First-principles data

LDA gives AgAuBiCl6Tl (R3, #146) a mean electron effective mass of 0.70 m_e.
HSE06 gives Pb5S4Se (R3m, #160) a computed smallest direct gap of 2.573 eV.
SevenNet-l3i5 (machine-learned potential) gives barium aluminum tantalate (Fm-3m, #225) a formation energy of -3.0 eV/atom.
PET-OMAD-S (machine-learned potential) gives Ag2SrY (P4/mmm, #123) a lowest optical phonon at the zone centre (negative if imaginary) of 68.47 cm⁻¹.
PBEsol gives HfO8Si2Ti (C222, #21) (-2.25% strain along the [010] axis, no transverse cell relaxation) a computed band gap of 2.5 eV.
HSE06 predicts that Cl6In2LaRb (R3, #146) (remark: without LO-TO splitting) has a highest zone-center phonon frequency of 240 cm-1.
r2SCAN+rVV10 predicts that Ni8Re (I4/mmm, #139) has a volume of 11 Å³/atom.
HSE06 predicts that La2ZrTaGe2 (Immm) has a lowest optical phonon at the zone centre (negative if imaginary) of 78.08 cm⁻¹.
LDA predicts that tetragonal diiron boride (at 16 gigapascals) has a density of states within about 0.2 eV of the Fermi level of 0.750 states/eV per atom, a spin polarisation near the Fermi level of -19.79 % and a largest spin moment on one atom of 1.879 μB. In experiments on Fe2B (tetragonal CuAl2-type, I4/mcm) at ambient pressure, the ordered moment is 1.9 μB (for Fe).
MACE-MPA-0 (machine-learned potential) gives Na2HgSiS4 (I-42m) a formation energy of -0.8 eV/atom.
PET-OMat-S (machine-learned potential) gives Hg4MgSe4Te (Imm2, #44) (remark: without LO-TO splitting) a highest zone-center phonon frequency of 264 cm-1.
PBEsol gives Hg3S8Zn5 (P3m1, #156) (remark: doubtful) a mean lattice thermal conductivity at 300 K of 1.662 W/(m K) and a lattice thermal conductivity along the c axis at 300 K of 0.674 W/(m K).
HSE06 predicts that CuScTe2 (P-42_1m, #113) has an elastic Debye temperature of 244.1 K.
r2SCAN gives CdF6KSc (P312, #149) a volume of 17 Å³/atom.
PBEsol gives Al3BN2P2 (P3m1, #156) (remark: without LO-TO splitting) a highest zone-center phonon frequency of 1192 cm-1.
r2SCAN gives Co3NPt (Pm-3m, #221) ((001) in-plane biaxial strain of -2%) a volume of 11 Å³/atom.
PBEsol predicts that Au3Ta (P4/mmm, #123) has an elastic Debye temperature of 211.6 K.
HISS gives In3Ru (P4_2/mnm, #136) (+2.4% [110] uniaxial strain) a volume of 22 Å³/atom.
PBEsol gives CuInSiSe4 (I-4) a bulk modulus of 38 GPa.
PBEsol+D3 gives hexabromodisilane (R-3, #148) (at 4 gigapascals) (remark: without LO-TO splitting) a highest zone-center phonon frequency of 586 cm-1.
PBEsol gives Ga3In3La2Sc4 (I4/mmm, #139) a volume of 22 Å³/atom.
r2SCAN predicts that orthorhombic lanthanum yttrium oxide (at 6 gigapascals) has a static dielectric constant of 34. When LaYO3 (Pnma) is measured, the static permittivity is 29 (film, La2O3 and Y2O3 combined 1:1).
PBEsol gives MgO2Zn (Pmn2_1, #31) ((001) in-plane biaxial strain of +1.6%) an energy relative to the unstrained cell of 2.236 meV/atom and a mean in-plane stress, positive in tension of 1.936 GPa.
r2SCAN gives NY3 (R-3c, #167) a phonon-limited resistivity at 300 K of 86 μΩ cm.